First-principles data

Q: What does PBE+U give for the lanthanum manganese nickel oxide La2MnNiO6 (space group P2_1/c)?
A: The energy of formation is -2.84 eV/atom.

Q: What does SevenNet-l3i5 (machine-learned potential) give for AuAg2Sn (space group P-6m2)?
A: The energy of formation is 0.14 eV/atom.

Task: estimate the PET-OMAD-S (machine-learned potential) result for the tin germanide SnGe2 (space group P-3m1).
Answer: energy of formation 0.04 eV/atom

Q: What does DFT-PBEsol give for the strontium lead hafnium oxide SrPbHf2O6 (space group Amm2)?
A: The energy of formation is -3.08 eV/atom.

Q: What does DFT (LDA) give for CsRb3I2Br2 (space group I4/mmm)?
A: The energy of formation is -1.87 eV/atom.

Q: What does DFT-PBE give for the cobalt platinum silicide Co4PtSi10 (space group C2/m)?
A: The energy of formation is -0.47 eV/atom.

Q: What does PET-MAD-S 1.6 (machine-learned potential) give for intermetallic TiMo (space group Cmme)?
A: The energy of formation is -0.04 eV/atom.

Q: What does rev-vdW-DF2 give for AlB3N4 (space group Imm2)?
A: The energy of formation is -0.98 eV/atom.

Q: What does DFT-PBE give for the hafnium vanadium antimonide HfV2Sb3 (space group Cmcm)?
A: The energy of formation is -0.15 eV/atom.

Q: What does WC give for Ge6SeTe5 (space group Cm) (remark: doubtful: it includes the strain energy of another functional's geometry)?
A: The energy of formation is -0.11 eV/atom.

Task: estimate the revTPSS result for the lithium lutetium aluminum telluride LiLu4AlTe8 (space group F-43m) (remark: doubtful: it includes the strain energy of another functional's geometry).
Answer: energy of formation -1.15 eV/atom

Task: estimate the r²SCAN+rVV10 result for Ca2Se3Te3Zr2 (space group Amm2) (remark: doubtful: it includes the strain energy of another functional's geometry).
Answer: energy of formation -1.31 eV/atom

Task: estimate the PET-OMat-S (machine-learned potential) result for AsNNbTa (space group Pc).
Answer: energy of formation -0.53 eV/atom

Q: What does DFT-r2SCAN give for intermetallic Cu2In3 (space group C2/m)?
A: The energy of formation is 0.13 eV/atom.

Task: estimate the PET-OMat-S (machine-learned potential) result for MoS4Se4W3 (space group Pm) (remark: doubtful: it includes the strain energy of another functional's geometry).
Answer: energy of formation -0.68 eV/atom

Task: estimate the DFT (LDA) result for cubic PbHfO3 (space group Pm-3m) (started as Pm-3m).
Answer: energy of formation -2.89 eV/atom

Q: What does DFT (LDA) give for NaBiHf2O6 (space group Fm-3m)?
A: The energy of formation is -2.87 eV/atom.

Q: What does DFT (LDA) give for the platinum cobalt nickel silicide PtCo2NiSi4 (space group Pm) (remark: doubtful: it includes the strain energy of another functional's geometry)?
A: The energy of formation is -0.65 eV/atom.

Task: estimate the MACE-MPA-0 (machine-learned potential) result for the hafnium niobium oxide HfNb3O8 (space group Pmmm).
Answer: energy of formation -2.83 eV/atom

Task: estimate the PET-MAD-S 1.6 (machine-learned potential) result for aluminium antimonide (space group P6_3/mmc).
Answer: energy of formation 0.02 eV/atom
When AlSb (F-43m) is measured, the formation enthalpy is -50.4 kJ/mol (298 K, tabulated standard enthalpy).

Q: What does DFT-PBE give for the barium bismuth vanadium oxide Ba2BiVO6 (space group Pm) (remark: doubtful: it includes the strain energy of another functional's geometry)?
A: The energy of formation is -2.13 eV/atom.

Task: estimate the DFT-PBEsol result for CMoN2Ti2 (space group P-3m1).
Answer: energy of formation -1.22 eV/atom

Task: estimate the revPBE result for vanadium(IV) oxide (space group I4_1/amd) (remark: doubtful: it includes the strain energy of another functional's geometry).
Answer: energy of formation -2.19 eV/atom
Experimentally, V2O4 (monoclinic distorted rutile, P21/c) has a formation enthalpy of -341.2 kcal/mol (298.15 K).

Task: estimate the DFT-PBEsol result for CaHfO6PbZr (space group F-43m).
Answer: energy of formation -2.93 eV/atom